Computed values

Calculations on Na2O [Fm-3m] with PBEsol yield a bulk modulus B of 49 GPa. As measured, it has a bulk modulus of 55.6 GPa (synchrotron powder X-ray diffraction in a diamond anvil cell).
With r²SCAN, we obtain for Al₃Ru₄Sn [Im3̄m] an average volume per atom of 14.1 Å³ per atom.
Calculations on ordered Sr₀.₅Ca₀.₅TiN₂ [P4mm] with PBEsol yield a calculated minimum direct band gap of 0.687 eV.
Calculations on BNiRh₂Y [P4/mmm] with HISS yield a lowest optical phonon frequency at Γ (imaginary shown as negative) of 122.2 cm^-1.